Computed values

Nb-V-In compound NbV₂In (space group Fm-3m), (100) surface; PBEsol; E_surf: 2.33 J/m²
tantalum molybdenum oxide TaMoO₄ (space group Cmmm); r2SCAN; shear modulus: 81 GPa; Young's modulus E: 219 GPa
Ti₃Ru₂Ir₃Si₂O₂₀ (space group Cmmm); r²SCAN+U; mass per unit volume: 7.21 g/cm^3; E_hull (compound itself excluded from the hull): 72 meV atom⁻¹; DOS(EF): 0.17 per eV per atom
Lu2TiO5 (space group C2/m), no spin; r2SCAN; atomic volume: 12.4 Å³ per atom
La2CoSn4 (space group Amm2); r2SCAN; bulk modulus K: 59 GPa
bismuth chromium oxide BiCrO₃ (space group R3c); r²SCAN+rVV10; mass per unit volume: 8.74 g/cm^3; E_hull (compound itself excluded from the hull): 7 meV atom⁻¹; atomization energy per atom: 4.88 eV per atom; vs experiment: BiCrO3 (perovskite, C2/c): density 8.715 g/cm³ (from unit-cell volume)
VSiF₇ (space group P1); r²SCAN+U+rVV10 (remark: the magnetic order is undecided); maximum local magnetic moment: 1.54 Bohr magnetons; Js: 0.19 T; magnetic energy difference ΔE = E_other − EFM (lowest-energy other order): 0.0 meV per magnetic atom
InAl3P4 (space group P-43m); r2SCAN; bulk modulus K: 84 GPa
nickel molybdenum nitride Ni₃Mo₂N₄ (space group P2/m); r2SCAN; theoretical band gap Eg: 0.00 eV
Mn-Zn compound MnZn₂ (space group I4/mmm), (107) surface; r2SCAN; workfunction: 4.12 eV
AcRhO3 (space group Pm-3m); r2SCAN; ΔHf: -2.25 eV per atom
ordered Sr₀.₅Ca₀.₅GeO₃ (110) (space group Pmn2₁); r2SCAN; E_surf: 1.09 J/m²
Hf₃SbAs₂ (space group P6₃/mmc); r2SCAN; mass per unit volume: 10.63 g/cm^3; E_hull (compound itself excluded from the hull): 65 meV atom⁻¹; atomization energy per atom: 5.49 eV per atom; DOS(EF): 0.49 per eV per atom
rutile-type PdF₂; HSE06; atomic volume: 14.2 Å³ per atom; vs experiment: volume 13.87 Å³/atom (diffraction)
Li₉Ca₂AlNF₁₃ (space group I4/mmm); HSE06; theoretical minimum vertical gap between the valence and conduction bands: 4.36 eV
LiMgCr6GaC3 (space group P3m1); r2SCAN; atomic volume: 12.6 Å³ per atom